DFT results

Compound  Space group  System  Method  Result  observed
As1 Cd1 P1 Si1(110) surface  I212121  -  r2SCAN+rVV10  electron affinity (semilocal DFT) 3.93 eV; ionisation energy I at the semilocal level 5.37 eV  -
Ag1 C2 La1 O6  C2/c  -  an estimate of Ce³⁺'s light (PBEsol ΔSCF and a learned potential's force constants)  predicted Stokes shift ΔS of the Ce³⁺ activator 0.21 eV; estimated FWHM of each of the two Ce³⁺ emission bands at 300 K 200 meV  -
Ir1 K3 O4  I4/mmm  -  DFT-r2SCAN  formation energy from the elements -1.39 eV atom⁻¹  -
Li1 S2 Y1  R-3m  neutral Y-site vacancy, Y-rich  r2SCAN+rVV10  defect formation enthalpy ΔHf 9.47 eV  -
dhcp La  -  -  DFT-r2SCAN  G-modulus 13 GPa; Young's modulus E 33 GPa  shear modulus = 14.9 GPa (dhcp), Young's modulus = 37.5 GPa (hcp)
Fe6CoIn  P4/mmm  -  DFT-r2SCAN  ρ 8.31 g/cm3; energy above the convex hull of competing phases 93 meV/atom; cohesive energy 4.36 eV atom⁻¹; DOS at the Fermi level 0.29 per eV per atom  -
HfTe4  P4/mcc  -  DFT-r2SCAN  K0 30 GPa  -
Ti6HgBi  Pm-3  (221) surface  DFT-r2SCAN  surface formation energy 1.69 J m-2  -
Bi4 Ge1 Te7  P-3m1  -  G0W0 from r2SCAN  computed Eg^G₀W₀ 1.05 eV  band gap = 0.21 eV (electrical resistivity)
O3 Sn1 Zr1  R-3  Cr at the Sn position  the study of a defect in HSE06 (with r2SCAN+rVV10's lattice and size correction)  donor level below the CBM (HSE06) 1.52 eV; EA − E_VBM of the defect (HSE06) 2.21 eV; deepest defect level from the nearest band edge (HSE06) 1.46 eV  -
Au1 Ba1 La1 S3  Pnma  neutral S-site vacancy  DFT-r2SCAN  change in total supercell magnetisation on introducing a vacancy 0.00 Bohr magnetons  -
Cu3 Pd2  R-3m  -  DFT-r2SCAN  net magnetization 0.00 Bohr magnetons per atom  -
Mg2 N2 Sr1  P-3m1  -  the study of doping limits (r2SCAN, against HSE06's band edges)  n-type doping limit below the CBM 0.214 eV; p-type doping limit above the VBM 0.43 eV  -
Ge1 Ni2 O4(210) surface  Fd-3m  -  r2SCAN+U+rVV10  surface formation energy 2.07 J m-2  -
Co4 Nb1 Zr1  F-43m  -  DFT-r2SCAN  G-modulus 70 GPa; Young's modulus E 186 GPa  -
BeSnAsP  Cc  -  DFT-HSE06  computed energy gap 1.38 eV  -
TaNb2Te6  C2/m  (20-1) surface  the study of adsorption in HSE06+D4 (starting from r2SCAN+rVV10's structures)  E_ads(H) from HSE06+D4 0.17 eV  -
Ba2 Co1 Mo1 O6  Fm-3m  -  DFT-r2SCAN  net magnetization 0.00 Bohr magnetons per atom  -
In3 Pt2  P-3m1  -  r2SCAN+rVV10  elongation of the equilibrium crystal shape 1.08; flatness of the equilibrium crystal shape 1; largest {hkl} Wulff area fraction 49 %; weighted surface energy of the Wulff shape 1.187 J m-2; formation energy at a particle size of 5 nm -0.402 eV atom⁻¹; sphericity (Wulff construction) 0.93  -
Ti3Si4  Cmcm  -  DFT-r2SCAN  ρ 4.15 g/cm3; energy above the convex hull of competing phases 105 meV/atom; cohesive energy 5.26 eV atom⁻¹; DOS at the Fermi level 0.48 per eV per atom  -
Al3 Br1 Hf16 N12  P63/mmc  no spin  DFT-r2SCAN  computed energy gap 0.00 eV  -
ordered Cd0.8Zn0.2Te  R3m  Sb at the Te position  r2SCAN+rVV10, against HSE06's band edges  EA − EV 0.52 eV; depth ΔE of the deepest defect level from the closer of Ec and Ev 0.52 eV  -
fcc Fe  Fm-3m  (111) surface  RPBE  adsorption energy of atomic hydrogen at the GGA-RPBE level -0.593 eV  -
V2GaN MAX phase  -  -  DFT-PBEsol  ρ 6.77 g/cm3; energy above the convex hull of competing phases -24 meV/atom; DOS at the Fermi level 0.74 per eV per atom  -
Al1 N1 Y3(100) surface  Pm-3m  -  DFT-r2SCAN  ΔE_ads of undissociated H2 at the r²SCAN level -0.27 eV  -
fcc Ir(331) surface  Fm-3m  -  DFT-r2SCAN  WF 5.08 eV  Ir (Fm-3m): work function = 5.3 eV (polycrystal, Richardson value with fitted prefactor, thermionic emission)
Ru3 Si1  P4/mmm  -  DFT-PBEsol  net magnetization 0.00 Bohr magnetons per atom  -
B4 Ta2 Zr1(107) surface  Immm  -  DFT-r2SCAN  surface formation energy 3.61 J m-2  -
Al1 Se1 Y2  Cmcm  neutral Al-site vacancy  DFT-r2SCAN  change in total supercell magnetisation on introducing a vacancy 0.00 Bohr magnetons  -
O4 Sr1 W1  P4/nbm  -  DFT-r2SCAN  ρ 6.38 g/cm3; energy above the convex hull of competing phases 46 meV/atom; cohesive energy 6.37 eV atom⁻¹  O4 Sr1 W1 (tetragonal, I41/a): density = 6.372 g/cm³ (X-ray)
β-Ta  P42/mnm  (001) surface  DFT-r2SCAN  WF 3.92 eV  Ta (Im-3m): work function = 4.15 eV (single crystal, (001) face)
In1 Sb1 Te3  R-3m  -  r2SCAN+rVV10  formation energy from the elements -0.26 eV atom⁻¹  -